DFT results

Formula & Symmetry & System & Method & Remark & Volume [Å³ per atom] & measured \\
\hline
scrutinyite-type tin dioxide & - & biaxially strained by -4.5% in the (100) plane & DFT (PBEsol) & - & 11.5 & unstrained SnO2 (P42/mnm): volume = 11.91 Å³/atom (diffraction) \\
Ga$_3$Al$_2$P$_4$Sb & R3m & biaxially strained by -2.25% in the (11$\bar{2}$0) plane & SevenNet-0 (machine-learned potential) & - & 21.7 & - \\
CaSnN₂ & P4/nmm & - & MACE-MPA-0 (machine-learned potential) & - & 15.9 & - \\
bismuth aluminum chloride BiAlCl$_6$ & R$\bar{3}$ & - & PET-OMat-S+D3(BJ) (machine-learned potential) & - & 24.1 & BiAlCl6 (P21/c): volume = 29.79 Å³/atom (diffraction) \\
calcium manganese iridium germanide CaMnIrGe$_2$ & I$\bar{4}$m2 & - & SevenNet-l3i5 (machine-learned potential) & - & 18.1 & - \\
cadmium magnesium oxide CdMgO$_2$ & I$\bar{4}$2d & - & DFT (PBEsol) & - & 13.9 & - \\
cadmium molybdenum fluoride CdMoF$_6$ & R$\bar{3}$ & - & PET-OMat-S (machine-learned potential) & doubtful: it relaxed to a cell whose proportions differ from the given one's by over 8% & 16.9 & - \\
RbInI$_4$O$_{12}$ & C2 & - & DFT (PBEsol) & - & 17.0 & - \\
monoclinic CaGe$_2$O$_5$ & - & external pressure of 16 GPa & DFT (PBEsol) & - & 10.3 & CaGe2O5 (P1) at ambient pressure: volume = 11.28 Å³/atom (diffraction) \\
Ag$_8$Ni intermetallic & I4/mmm & biaxially strained by -1.5% in the (001) plane & r2SCAN meta-GGA & - & 16.4 & - \\
NiAg$_2$Cu$_4$ intermetallic & R3m & external pressure of 15 GPa & PET-OMat-S (machine-learned potential) & - & 12.3 & - \\
AuSnBi & P3m1 & - & OFR2 & - & 25.8 & - \\
Fe$_6$CGe$_2$ & P$\bar{6}$2m & - & r2SCAN meta-GGA & - & 11.1 & - \\
Ag2HfSO6 & Fm-3m & at 7.5 GPa & DFT (PBEsol) & - & 10.1 & - \\
indium titanium fluoride In$_2$TiF$_6$ & P$\bar{3}$m1 & +0.8% uniaxial deformation along [1$\bar{1}$00] & PET-MAD-S 1.6 (machine-learned potential) & - & 16.0 & - \\
Sr2FeNbO6 & C2/m & +1.2% uniaxial strain along [010] & HSE06 hybrid DFT & not the ground state & 12.5 & - \\
BaMn3O4 & Cmmm & - & PET-OMat-S (machine-learned potential) & - & 17.2 & - \\
Cr$_4$Al intermetallic & I4/m & - & HSE06 hybrid DFT & - & 11.6 & - \\
Mo4Rh8Co3Ru & Cm & - & DFT (PBEsol) & - & 13.2 & - \\
h-TiAl$_2$ & - & - & N12 & - & 15.4 & volume = 16.09 Å³/atom (diffraction) \\
calcium tin cadmium oxide CaSn$_2$Cd$_3$O$_6$ & P4mm & - & DFT-LDA & - & 17.5 & - \\
Li$_2$SrGeSe$_4$ & I$\bar{4}$2m & external pressure of 1.5 GPa & SCAN & - & 23.3 & - \\
magnesium niobium nitride Mg$_2$NbN$_3$ & Cmce & - & PET-OMat-S (machine-learned potential) & - & 13.0 & - \\
barium lead aluminum oxide BaPbAl$_4$O$_8$ & Pm & - & r2SCAN meta-GGA & - & 14.6 & - \\